Calculated properties

A-type lanthana was studied in DFT (PBE) (remark: doubtful), where its reciprocal of the direction-averaged inverse hole effective mass equals 1.889 m0.

Within WC, SnGa [P63mc] is found to have a cell volume per atom of 28 Å³ per atom.

Within SevenNet-0 (machine-learned potential), tetragonal Sn$_{3}$HfO$_{6}$ [No. 123] is found to have a formation enthalpy of -1.9 eV atom⁻¹.

Within SevenNet-0+D3(BJ) (machine-learned potential), tetragonal tantalum nitride [No. 109] is found to have a cell volume per atom of 11 Å³ per atom. Measurements on TaN (P6/mmm) find a volume of 11.28 Å³/atom (diffraction).

Within SevenNet-l3i5 (machine-learned potential), monoclinic HZO [No. 14] is found to have an energy relative to the I$\bar{4}$m2 phase of 32.19 meV per atom.

hexagonal SnNiLaH$_{2}$ [No. 194] (+3% axial strain in the [0001] direction) was studied in DFT (PBE), where its mean transverse normal strain equals -0.622 %.

Within DFT (PBEsol), hexagonal SiGe [No. 194] is found to have an effective mass of electrons of 0.17 m0.

orthorhombic Re$_{3}$WO$_{12}$ [No. 25] was studied in rev-vdW-DF2, where its mass density equals 7.764 g/cm³, its mean nearest-neighbour (NN) spacing equals 1.821 angstrom, its a equals 3.772 angstrom, its cell parameter along the b axis equals 3.786 angstrom, its c equals 13.99 angstrom and its average distance from the Re site to its 5 nearest neighbors equals 1.886 angstrom.

W3MoS4Se4 [P3m1] was studied in PBE+D3(BJ), where its a equals 3.212 angstrom, its c equals 24.87 angstrom, its mass density equals 8.157 g/cm³, its mean nearest-neighbour (NN) spacing equals 2.459 angstrom, its d$_{min}$(S–first shell) equals 2.405 angstrom and its distance from S to its farthest first-shell neighbor equals 2.421 angstrom.

Fe3Co4PtNi4 [Pmm2] was studied in DFT (PBEsol), where its magnetization M equals 1.4 μB per atom.

A sheet of Sn2Pt2S4Te3Se (+3% uniaxial strain along a shortest lattice vector) was studied in DFT (PBEsol), where its theoretical energy gap equals 0.0 eV.

Within WC, tetragonal Cd$_{2}$STe [No. 115] ((110) plane strained biaxially by +1.5%) is found to have a min. optical phonon freq. at Γ (imag. as negative) of 39.98 1/cm.

trigonal YIn$_{4}$B$_{3}$N$_{8}$ [No. 156] was studied in MACE-MPA-0 (machine-learned potential), where its cell volume per atom equals 12 Å³ per atom.

CdZn4S5 [R3m] was studied in DFT (r2SCAN), where its formation enthalpy equals -0.9 eV atom⁻¹.

orthorhombic Mo$_{3}$W [No. 65] (-4.5% axial strain in the [010] direction) was studied in EAM (force field), where its min. optical phonon freq. at Γ (imag. as negative) equals 91.08 1/cm.

A freestanding sheet of NbSeSCl2 (constrained to the NbSeSBr2 lattice) was studied in DFT (PBE), where its ionization energy equals 5.2 eV.

Within DFT (PBEsol), CdZnNb2S7 [C2] (-1.5% biaxial strain in the (001) plane) (remark: doubtful) is found to have an effective mass of electrons of 1.30 m0.

orthorhombic Cu$_{2}$ClBr [No. 38] was studied in GFN1-xTB (tight binding) (remark: doubtful: it relaxed to a cell whose proportions differ from the given one's by over 8%), where its theoretical energy gap equals 1.0 eV.

Within PBE+U, triclinic CrMoSr$_{2}$O$_{6}$ [No. 2] is found to have a formation enthalpy of -2.7 eV atom⁻¹.

Within MACE-MPA-0 (machine-learned potential), orthorhombic NbTa$_{2}$TiSi$_{8}$ [No. 25] is found to have a min. optical phonon freq. at Γ (imag. as negative) of 57.96 1/cm.

monoclinic CoMnB$_{2}$ [No. 11] was studied in DFT (PBE), where its near-Fermi-level density of states (DOS, window half-width ≈ 0.2 eV) equals 0.625 states/eV per atom, its spin polarization P close to the Fermi level equals -50.42 % and its maximum spin magnetic moment on a single atom equals 1.414 μB.

monoclinic GeSi$_{5}$N$_{8}$ [No. 6] (+2% axial strain in the [010] direction) was studied in HSE06@PBE, where its theoretical min. direct gap equals 5.566 eV.

Within PBE+D3(BJ), triclinic SbAsP$_{2}$ [No. 1] ([010]–[100] shear strain: +6.75%) is found to have a mean nearest-neighbour (NN) spacing of 2.419 angstrom, a d$_{min}$(Sb–first shell) of 2.558 angstrom and a distance from Sb to its farthest first-shell neighbor of 2.607 angstrom.

cubic niobium phosphide [No. 225] was studied in WC, where its cell volume per atom equals 16 Å³ per atom.

Within DFT (PBEsol), 2H delafossite AlAuO$_{2}$ is found to have a cell volume per atom of 11 Å³ per atom.

monoclinic Sn$_{2}$Mn$_{3}$V$_{3}$ [No. 6] was studied in revPBE (remark: doubtful: it includes the strain energy of another functional's geometry), where its formation enthalpy equals 0.0 eV atom⁻¹.

Within DFT-LDA, monoclinic zirconium titanate [No. 8] (-1.6% axial strain in the [010] direction) (remark: doubtful) is found to have a reciprocal of the direction-averaged inverse hole effective mass of 3.930 m0.

Within DFT (PBE), tetragonal Pd$_{3}$Cr$_{3}$C [No. 122] is found to have a magnetization M of 0.0 μB per atom.

Within DFT (r2SCAN), monoclinic Ti$_{2}$Zr$_{3}$N$_{5}$ [No. 12] is found to have a near-Fermi-level density of states (DOS, window half-width ≈ 0.2 eV) of 0.384 states/eV per atom.

Within DFT (r2SCAN), trigonal titanium disulfide [No. 164] (using the ZrS$_{2}$ cell parameters) is found to have a theoretical min. direct gap of 0.426 eV.

Within DFT (PBE), a two-dimensional crystal of carbon (ΔL/L$_{0}$ = +2% along the in-plane direction orthogonal to a shortest lattice vector, other dimensions clamped) is found to have a min. optical phonon freq. at Γ (imag. as negative) of 866.0 1/cm.

Within DFT (PBEsol), cubic InLa$_{3}$C [No. 221] is found to have a mass density of 6.547 g/cm³, a mean nearest-neighbour (NN) spacing of 2.797 angstrom, an a of 5.166 angstrom and an average distance from the In site to its 12 nearest neighbors of 3.653 angstrom. In experiments on it, a = 5.197 Å.